First-principles data

| Formula | Symmetry | Method | Calculated VBM–CBM gap [eV] | expt. |
|---|---|---|---|---|
| ordered GaTe0.5Se0.5 | R3m | HSE06+D3 | 1.01 | GaTe0.5Se0.5 (alloy, monoclinic, C2/m): band gap 1.8 eV (nanostructure, photoluminescence) |
| K3B6O10Br | R3m | hybrid DFT (HSE06) | 6.65 | - |
| InZnAsTe | Cc | G0W0 with spin-orbit coupling | 1.16 | - |
| CdAl2Se2S2 | R-3m | HSE06+D3 | 2.71 | - |
| WTeSe | P2_1/m | hybrid DFT (HSE06) | 0.00 | - |
| Li3AlGeSe5 | Pna21 | hybrid DFT (HSE06) | 2.86 | - |
| MnLi3K2O4 | I4_1/acd | r²SCANh | 2.63 | - |
| Si3As2H6 | I2_13 | DD-RSH-CAM with spin-orbit coupling | 6.63 | - |
| GaHg7EuP15 | Cm | r²SCAN+rVV10 | 0.00 | - |
| Sr4Ce4O13 | P1 | hybrid DFT (HSE06) | 3.79 | - |
| ordered ReGa0.5Al0.5Si | Pmma | hybrid DFT (HSE06) | 0.87 | - |
| Ga2Ge2O7 | C2/m | r²SCANh | 4.35 | - |
| TiBe4N4 | C2/c | hybrid DFT (HSE06) | 2.24 | - |
| GaScO3 | P6_3/mmc | hybrid DFT (HSE06) | 4.71 | - |
| MoTa7K8O23N | P4mm | r²SCANh | 2.54 | - |
| In19Bi12AgO48 | P-1 | r²SCANh | 2.00 | - |
| GaKSiSe4 | I222 | hybrid DFT (HSE06) | 2.93 | - |
| AuLaO2 | R-3m | hybrid DFT (HSE06) | 3.72 | - |
| TaNaCs2Te4 | Fddd | hybrid DFT (HSE06) | 2.18 | - |
| Ca2PbSnTe4 | P4/mmm | hybrid DFT (HSE06) | 0.58 | - |
| Th10Bi7 | P-31m | r²SCAN+rVV10 | 0.00 | - |
| Nb7TiN12 | Pm | DFT (r2SCAN) | 0.00 | - |
| CuBiP2Se6 | P-31c | HSE06+D3 | 1.77 | band gap 1.2 eV (powder, 295 K, diffuse reflectance) |
| Li2Sr4MgZn3Ga2N8 | P1 | hybrid DFT (HSE06) | 2.45 | - |